First-principles data

Compound  Symmetry  Theory  Formation energy from the elements [eV per atom]  observed
BaPt2Sn2  No. 11  r2SCAN  -0.87  -
Rh2CoSn  No. 139  r2SCAN  -0.27  -
Y2BiO2  No. 139  r2SCAN  -2.94  -
silicon phosphide (SiP)  No. 194  r2SCAN  -0.18  SiP (Cmc21): formation enthalpy -0.321 eV/atom (298 K, relative to white phosphorus)
9R-barium manganite  -  r2SCAN+U  -2.54  -
La2Te2S  No. 62  HSE06  -2.05  -
BaCaTe4  No. 125  r2SCAN+rVV10  -1.33  -
wolframite-type scandium tantalate  -  r2SCAN  -3.48  -
InGaAsP  No. 160  r2SCAN  -0.41  -
La3Ni4Ge4  No. 71  r2SCAN  -0.74  -
Ca2RuH6  No. 225  r2SCAN  -0.71  -
γ-nickel orthosilicate  -  r2SCAN  -1.96  formation enthalpy -2.058 eV/atom (powder, 298.15 K)
Mg3NiO4  No. 221  r2SCANh  -2.63  -
Sr2GeSe4  No. 40  r2SCAN  -1.51  -
Mn6CoRu  No. 12  r2SCAN  -0.13  -
Li2LaZn2Si2  No. 166  r2SCAN  -0.52  -
W3Mn20C6  R-3m  r2SCAN  0.09  -
K2Na4Be2O5  No. 136  r2SCAN  -1.93  -
ErGaO3  No. 185  HSE06  -2.89  -
CuMnGaS3  Cm  r2SCAN  -0.82  -
CsTe2S4  No. 1  r2SCAN  -0.35  -
K2LiSb  Cmcm  r2SCAN+rVV10  -0.61  -
MgGaAlS4  No. 82  r2SCAN+rVV10  -1.23  -
ferric molybdate (Fe2Mo3O12)  No. 60  r2SCAN+U  -1.85  Fe2Mo3O12 (P21/c): formation enthalpy -702 kcal/mol (298 K)